First-principles data

We ran HSE06 on SnPbSeTe [#160] and found that its calculated electronic band gap is 0.50 eV.

We ran HSE06 on Ga₄AlAsPSb₃ [#1] (P1-ordered, unlike-pair fraction 60%) and found that its calculated electronic band gap is 0.96 eV.

We ran r²SCAN on Ga₃P₂As [#44] (+2.4% uniaxial deformation along [001], cell otherwise fixed) and found that its calculated electronic band gap is 1.53 eV.

We ran PBE0@PBE on cubic SrSnO3 [Pm-3m] (+2% uniaxial strain along [111]) and found that its calculated electronic band gap is 3.20 eV. As measured, unstrained SrSnO3 (Pnma) has a band gap of 4.0 eV (approximate value).

We ran GGA-PBE on PbSnO3 [I4/m] (-3% biaxial strain in the (001) plane, other dimensions held) and found that its calculated electronic band gap is 1.51 eV. As measured, unstrained PbSnO3 (Fd-3m) has a band gap of 2.8 eV (powder, UV-vis diffuse reflectance).

When Ti₄GaAlC₂ [#187] is calculated with GGA-PBE, the calculated electronic band gap is 0.00 eV.

We ran HSE06 on V₄AlTe₈ [#216] and found that its calculated electronic band gap is 0.00 eV.

When Na₅CoSO₂ [#123] (biaxially strained by -1.5% in the (001) plane, cell otherwise fixed) is calculated with PBE0, the calculated electronic band gap is 3.31 eV.

We ran GGA-PBEsol on sinoite (disilicon dinitride oxide) ((010)-plane biaxial strain: -1.5%) and found that its calculated electronic band gap is 5.19 eV.

We ran vdW-DF2 on double perovskite MgLa₂TiO₆ (at a pressure of 6 GPa) and found that its calculated electronic band gap is 3.24 eV.

When niobium indium carbide MAX phase (biaxially strained by +1.5% in the (112̄0) plane, cell otherwise fixed) is calculated with optB86b-vdW, the calculated electronic band gap is 0.00 eV. Experiment gives unstrained Nb2InC (P63/mmc) a band gap of 0 eV (a metal, no gap).

When Cs₂PbSnCl₆ [#83] (-2% axial strain in the [110] direction) is calculated with HSE06@PBE, the calculated electronic band gap is 1.90 eV.

We ran GGA-PBE on NiCu2Zn [P4/mmm] (at 3 GPa) and found that its calculated electronic band gap is 0.00 eV.

We ran WC on Hf₂Ti₂CN₃ [#160] ((0001)-plane biaxial strain: +2%) and found that its calculated electronic band gap is 0.00 eV.

We ran HSE06 on GeZn3O4 [P4/mmm] and found that its calculated electronic band gap is 0.00 eV.

We ran r²SCAN on Mg₄SSe₃ [#8] (Cm-ordered, unlike-pair fraction 42%) and found that its calculated electronic band gap is 3.45 eV.

When Sn₂Ti₂SSe₇ [#156] is calculated with HSE06, the calculated electronic band gap is 0.60 eV.

When high quartz (silicon(IV) oxide) (+4.5% axial strain in the [11̄00] direction) is calculated with LDA, the calculated electronic band gap is 5.34 eV. In experiments on unstrained SiO2 (phase not stated), the band gap is 9.0 eV (indirect).

We ran GGA-PBEsol on CoNiF4 [Cmmm] (+1.2% biaxial strain in the (001) plane) and found that its calculated electronic band gap is 0.21 eV.

When SrAlGeH [#156] is calculated with HSE06, the calculated electronic band gap is 1.08 eV.

When calcite-type indium(III) borate [#167] is calculated with HSEsol, the calculated electronic band gap is 4.62 eV. Experiment gives InBO3 (R-3c) a band gap of 5.4 eV (powder).

We ran HSE06@PBE on Si₅GeN₈ [#6] ((001)-plane biaxial strain: -0.75%) and found that its calculated electronic band gap is 5.53 eV.

When a freestanding sheet of SnGeO₂ (uniaxial Δa/a0 = +2.4% at fixed transverse dimensions, with a the shortest lattice vector) is calculated with HSEsol, the calculated electronic band gap is 3.78 eV.

When Ti₂CN [#123] (+2% axial strain in the [100] direction) is calculated with r²SCAN, the calculated electronic band gap is 0.00 eV.